DFT results

MnSeO4 (manganese selenate) [Cmcm, No. 63], nonmagnetic calculation; DFT (r2SCAN); average volume per atom 11 Å³/atom; vs lab value: MnSeO4 (Pnma): volume = 13.39 Å³/atom (diffraction)
Gd3Si2S8Br [C2/c, No. 15]; PBE+U; average volume per atom 23 Å³/atom; vs lab value: volume = 22.13 Å³/atom (diffraction)
Li2TiO3 (lithium metatitanate) [C2/c, No. 15], biaxial ε_∥ = -1.6%, (001) plane; CHGNet 0.3.0 (machine-learned potential); average volume per atom 9 Å³/atom
Pb2TiRuO6 [I4/m, No. 87], +1.6% uniaxial strain parallel to [001]; DFT (r2SCAN); average volume per atom 12 Å³/atom
CdSn2CuO4 [P4mm, No. 99]; optB88-vdW; average volume per atom 17 Å³/atom
InGa3S4 [P3m1]; PET-MAD-S 1.6+D3(BJ) (machine-learned potential); average volume per atom 22 Å³/atom
SnSSe [P3m1, No. 156], biaxial ε_∥ = +0.8%, (0001) plane; SevenNet-0+D3(BJ) (machine-learned potential); average volume per atom 24 Å³/atom
MgZnSSe [R3m, No. 160]; DFT-LDA; average volume per atom 18 Å³/atom
Fe3O4 [F-43m]; DFT (PBEsol); average volume per atom 10 Å³/atom; vs lab value: volume = 10.56 Å³/atom (diffraction)
bcc antimony; MACE-MPA-0 (machine-learned potential); average volume per atom 27 Å³/atom; vs lab value: Sb (R-3m): volume = 29.99 Å³/atom (78 K, diffraction)
Mn2ZrTiO6 [R3, No. 146]; MACE-MPA-0 (machine-learned potential) (remark: not the ground state); average volume per atom 12 Å³/atom
ordered HgSe0.5Te0.5 [P3m1, No. 156]; SevenNet-0 (machine-learned potential); average volume per atom 34 Å³/atom
WMo3S4Se4 [P3m1, No. 156], biaxial ε_∥ = -2%, (0001) plane; GFN1-xTB (tight binding) (remark: doubtful: it relaxed to a cell whose proportions differ from the given one's by over 8%); average volume per atom 18 Å³/atom
ordered Sn0.125Si0.875C [Pm, No. 6]; DFT (r2SCAN); average volume per atom 11 Å³/atom
4H-copper; DFT (PBE); average volume per atom 12 Å³/atom; vs lab value: Cu (Fm-3m): volume = 11.81 Å³/atom (diffraction)
perovskite cesium cadmium fluoride; DFT (PBEsol); average volume per atom 18 Å³/atom